Computed values

## cubic NiAl(211) surface (Pm-3m, no. 221), slab: 16.3 Å, cut: stepped, 2D cell: 4.95 Å × 8.09 Å
DFT (r2SCAN) results
work function φ: 4.70 eV
experiment: NiAl (CsCl structure (B2), Pm-3m): work function 4.81 eV ((110) face, photoemission low-energy cutoff)

## CoSi2(553) surface, CaF2 type, unreconstructed, vicinal of (111), intact Si-Co-Si terrace layer, lowest-energy edge (PBEsol, midpoint μ), min. CN = 6 at Co, stoichiometric
LDA on rescaled PBEsol geometries results
remark: not checked against measurements
work function φ: 5.19 eV

## cubic W(320) surface (Im-3m, no. 229), miscut from (110), without reconstruction
RPBE on rescaled PBEsol geometries results
remark: not checked against measurements
work function φ: 4.35 eV
experiment: work function 4.4 eV ((320) face)

## cubic RuAl(210) surface (Pm-3m, no. 221), outer planes as cut: Ru/Al/Ru/Al at depths of 0.0/0.7/1.3/2.0 Å
rev-vdW-DF2 results
remark: not checked against measurements
work function φ: 4.68 eV

## cubic CoSi(210) surface (P2_13, no. 198), outer planes as cut: Co/Si/Si/Co at depths of 0.0/0.1/0.2/0.3 Å
r2SCAN+rVV10//rev-vdW-DF2 results
remark: not checked against measurements
work function φ: 4.68 eV
experiment: CoSi (P213): work function 4.87 eV (polycrystal)

## Ni(111)
RPBE results
work function φ: 4.86 eV

## WSi2, (1 1 -1) free surface, C11b structure, unreconstructed, vicinal to (110), second lowest-energy edge termination in PBEsol at midway chemical potentials, whose least coordinated atom is Si with 5 neighbours, stoichiometric
LDA on rescaled PBEsol geometries results
remark: not checked against measurements
work function φ: 4.79 eV

## monoclinic CuAl(100) surface (C2/m, no. 12), outer planes as cut: Al/Cu/Cu/Al at depths of 0.0/0.9/1.0/1.9 Å, axes: 12.1 × 4.1 × 6.9 Å
r2SCAN+rVV10//rev-vdW-DF2 results
remark: not checked against measurements
work function φ: 4.19 eV

## cubic Al (Fm-3m, no. 225), (11 -1 1) free surface, miscut from (100), without reconstruction
DFT-PBEsol results
remark: not checked against measurements
work function φ: 4.26 eV

## tetragonal Al3Ti(103) surface (I4/mmm, no. 139), outer planes as cut: Al/Al/Ti/Al at depths of 0.0/0.6/1.1/1.7 Å, axes: 3.8 × 3.8 × 8.6 Å
rev-vdW-DF2 results
remark: not checked against measurements
work function φ: 4.46 eV

## clean TaC(100) surface
RPBE on r2SCAN+rVV10 geometries results
work function φ: 3.41 eV

## Ir3Ge surface alloy on Ir(111), confined to the top layer
RPBE results
remark: the added element's arrangement is assumed
work function φ: 4.94 eV